DFT results

r²SCAN+D4 gives tolovkite (IrSbS) a volume of 18.5 A^3/atom. Experiment gives IrSbS (Pca21) a volume of 18.23 Å³/atom (diffraction).
r²SCAN+rVV10 predicts that Al3Se4 (P-3m1) has a volume of 22.1 A^3/atom.
r²SCAN+U gives AgNbWO6 (F-43m) a volume of 13.0 A^3/atom.
r2SCAN meta-GGA predicts that PtCu<sub>7</sub> (Fm-3m) has a volume of 12.0 A^3/atom.
r2SCAN meta-GGA gives Li<sub>2</sub>SnSe<sub>2</sub>Cl<sub>2</sub> (R-3m) a volume of 25.8 A^3/atom.
r²SCAN+U gives AlTiBO<sub>5</sub> (Pnnm) (spin polarization neglected) a volume of 10.2 A^3/atom.
r²SCAN+U gives LiMgVO<sub>4</sub> (Imma) a volume of 10.0 A^3/atom. Experimentally, LiMgVO4 (Cmcm) has a volume of 10.80 Å³/atom (293 K, diffraction).
vdW-DF3-opt2 gives CsMgInS<sub>3</sub> (Cmcm) a volume of 26.9 A^3/atom.
r²SCAN+rVV10 gives tetrafluorophosphorane (Pnma) a volume of 11.8 A^3/atom.
r²SCANh gives CuTaSe<sub>2</sub> (P6<sub>3</sub>mc) a volume of 18.6 A^3/atom.
optB86b-vdW gives PbSn<sub>2</sub>As<sub>2</sub> (R-3m) a volume of 26.8 A^3/atom.
r²SCANh gives YBeTaO<sub>5</sub> (C2/c) a volume of 11.3 A^3/atom.
r2SCAN meta-GGA predicts that CsYFe<sub>4</sub>As<sub>4</sub> (P4/mmm) has a volume of 20.6 A^3/atom.
DFT (PBEsol) predicts that Co<sub>2</sub>Be<sub>2</sub>B (P-3m1) has a volume of 9.1 A^3/atom.
r²SCAN+rVV10 gives ordered In<sub>0.25</sub>Ga<sub>0.75</sub>As (I-42m) a volume of 23.8 A^3/atom.
r2SCAN meta-GGA predicts that MnFe<sub>2</sub>GeN (I4/mcm) has a volume of 11.8 A^3/atom.